| Formula | Symmetry | Case | measured | Method | Remark | Result |
|---|---|---|---|---|---|---|
| V₃Bi₃N₈ | Pm | - | - | PET-OMAD-S (machine-learned potential) | - | ΔE_f -0.11 eV atom⁻¹ |
| Ni₃GeSi₂ | Pmm2 | +2% isotropic strain within the (001) plane | - | PBE | - | atomic volume 12.7 Å^3/atom |
| VCaO₃ | Cmcm | - | - | vdW-DF | - | net spin moment 0.20 μ_B/atom |
| Sn₂CSi₅ | Pm | - | - | optB86b-vdW | doubtful: it includes the strain energy of another functional's geometry | ΔE_f 0.32 eV atom⁻¹ |
| Ge₇Si | R3 | - | - | LDA | - | cell length a 9.659 Å; length of lattice vector c 5.932 Å; density 5.577 g/cm³; average distance from each atom to its closest neighbor 2.414 Å |
| Cr₂SrF₁₀ | C2 | - | - | PBE+U | - | net spin moment 0.00 μ_B/atom |
| GaAlP₂S₈ | C2 | - | - | MACE-MPA-0+D3(BJ) (machine-learned potential) | - | compression modulus 33 GPa |
| Sn₂Li₇ | Cmmm | uniaxially strained by +1% along [010] | unstrained Sn2Li7 (Cmmm): volume 17.84 Å³/atom (diffraction) | PBEsol | - | atomic volume 17.3 Å^3/atom |
| Li8SiGeO8 | Amm2 | - | - | PBE | doubtful | directionally averaged hole effective mass (harmonic mean) 2.999 m_e |
| NbSc₂SbO₈ | Cm | - | - | MACE-MPA-0 (machine-learned potential) | without LO-TO splitting | ω_max(Γ) 835 cm⁻¹ |
| rhombohedral double perovskite TaBiBa₂O₆ | - | -1% isotropic strain within the (0001) plane | - | vdW-DF2 | - | electron effective mass 0.48 m_e |
| Ga₂AlP₃ | I4̄m2 | +2% isotropic strain within the (001) plane | - | PBEsol | - | electron effective mass 0.34 m_e |